Calculated properties

| compound | space group | case | lab value | theory | remark | result |
|---|---|---|---|---|---|---|
| matlockite-type ClFSr | - | - | - | vdW-DF3-opt2 | - | calculated minimum direct energy gap 5.79 eV |
| hexagonal close-packed Lu | - | - | a = 3.505, c = 5.549 Å (hcp, 297 K) | DFT (LDA) | - | unit-cell edge length a 3.384 angstrom; unit cell dimension c 5.240 angstrom |
| 1T-S₂Zr | #164 | - | highest zone-centre phonon = 332.7 cm⁻¹ (1T trigonal (phase I), powder, Raman scattering) | r²SCAN-L | without LO-TO splitting | maximum zone-center phonon frequency (no LO-TO splitting) 324 1/cm |
| euclase (AlBeHO₅Si) | - | - | - | r²SCANh | - | high-frequency dielectric constant 2.69 |
| alpha-GeSe | #62 | geometry: r2SCAN-rVV10 | smallest direct gap = 1.21 eV (orthorhombic layered, 300 K, photoreflectance) | G0W0@r²SCAN | - | calculated minimum direct energy gap 1.53 eV |
| orthorhombic N₅Ta₃ | - | structure relaxed at the r²SCAN level | - | CAM-B3LYP | - | calculated energy band gap 5.06 eV |
| OsSb₂ | #58 | - | formation enthalpy = -22.2 kJ/mol (powder, high-temperature direct synthesis calorimetry) | revPBE | - | heat of formation 0.02 eV per atom |
| BCMo₂ | #63 | - | - | PBE+D3 | - | heat of formation -0.31 eV per atom |
| cubic double perovskite Ba₂O₆WZn | - | - | static permittivity = 29.1 (ceramic, at 6.8 GHz, sintered at 1330 C) | r²SCAN0 | - | εs 30.4 |
| HfO₃Pb | #55 | - | - | rev-vdW-DF2 | - | heat of formation -2.69 eV per atom |
| 8H hexagonal perovskite Ba₄LiO₁₂Ta₃ | - | - | - | revPBE | - | calculated minimum direct energy gap 3.25 eV |
| GdPd | #63 | - | volume = 22.41 Å³/atom (diffraction) | r²SCAN+D3 | - | V/N 22.4 Å³ per atom |
| YNiAl2 | Cmcm | - | - | DFT-PBE | - | heat of formation -0.66 eV per atom |
| B11 TiAg | P4/nmm | - | TiAg (P4/mmm): volume = 17.17 Å³/atom (diffraction) | BLYP | - | V/N 18.4 Å³ per atom |
| monoclinic O₄₉W₁₈ | - | - | formation enthalpy = -13800 kJ/mol (monoclinic) | DFT-PBEsol | - | heat of formation -2.21 eV per atom |
| rock-salt CrN | Fm-3m | - | - | DFT (LDA) | in its own antiferromagnetic order | net magnetization 0.00 Bohr magnetons per atom |